First-principles data

Pd₆ZnZr (space group P4/mmm)
functional: r2SCAN
resistivity–mean free path product along the worst axis: 17.9 ×10⁻¹⁶ Ω m²

α-strontium disilicide
functional: r2SCAN
average volume per atom: 23.4 Å3/atom
observed: volume = 23.26 Å³/atom (diffraction)